Calculated properties

When DyVO4 (I41/amd) is measured, the band gap is 3.65 eV (powder, diffuse reflectance). According to HISS, zircon-type dysprosium vanadate (with r2SCAN cell and atomic positions) (remark: 4f levels left out) has a calculated smallest direct band-gap energy E_g,dir of 5.20 eV. At the HSE06 level, Hg3Cs2I8 (space group #8) (cell and ions relaxed in r2SCAN+rVV10) (remark: it relaxed far from the starting structure) shows a calculated smallest direct band-gap energy E_g,dir of 2.61 eV.